Computed values

Calculations on SO3 in R-3c, No. 167 with PBE yield a volume of 8.1 A^3/atom. Measurements on SO3 (Pna21) find a volume of 14.34 Å³/atom (diffraction).
Calculations on cubic SrRuO3 (pressure: 5 GPa) with MACE-MPA-0 (machine-learned potential) yield a volume of 12.3 A^3/atom. Experiment gives SrRuO3 (Pnma) at ambient pressure a volume of 12.08 Å³/atom (diffraction).
Calculations on Pb2HfTiO6 in Fm-3m, No. 225 with PBE yield a volume of 13.4 A^3/atom.
With PET-MAD-S 1.6 (machine-learned potential), we obtain for ZrWGe4 in P2, No. 3 a volume of 16.4 A^3/atom.
Calculations on KRbAu2O4 in Amm2 with PBEsol yield a volume of 20.6 A^3/atom.
Calculations on IrTe2 in Pnnm, No. 58 with PET-OMat-S (machine-learned potential) yield a volume of 24.7 A^3/atom. When IrTe2 (C2) is measured, the volume is 23.77 Å³/atom (100 K, diffraction).
With LDA, we obtain for ordered In0.5Ga0.5N in P3m1, No. 156 (uniaxial strain ∥ [1-100]: +1.5%) a volume of 13.3 A^3/atom.
With rigid-ion Morse (force field), we obtain for BaSrO2 in P4/mmm a volume of 19.0 A^3/atom.
Calculations on spinel Y2CdS4 in Fd-3m, No. 227 (-1.5% (001) biaxial strain) with PET-OMat-S (machine-learned potential) yield a volume of 25.4 A^3/atom.
With LDA, we obtain for Mn3Pd in Pmm2, No. 25 a volume of 11.1 A^3/atom.
Calculations on ordered Hf0.25Ti0.75O2 in Cmmm, No. 65 with GFN1-xTB (tight binding) yield a volume of 9.7 A^3/atom.
Calculations on ZnCdC2O6 in R-3, No. 148 with PBEsol yield a volume of 10.3 A^3/atom.
Calculations on antiperovskite Ca3SnO in Pm-3m, No. 221 with PBE yield a volume of 22.7 A^3/atom. Experimentally, Ca3SnO (Pm-3m) has a volume of 22.59 Å³/atom (diffraction).
With LDA, we obtain for Cu3Au-type VIr3 a volume of 13.4 A^3/atom. In the lab, it shows a volume of 13.85 Å³/atom (diffraction).
Calculations on TiNbCu6 in Pmm2, No. 25 with r2SCAN yield a volume of 12.9 A^3/atom.
Calculations on WMoAgAl5 in P4/mmm, No. 123 (+2.4% (100) biaxial strain) with EAM (force field) yield a volume of 17.3 A^3/atom.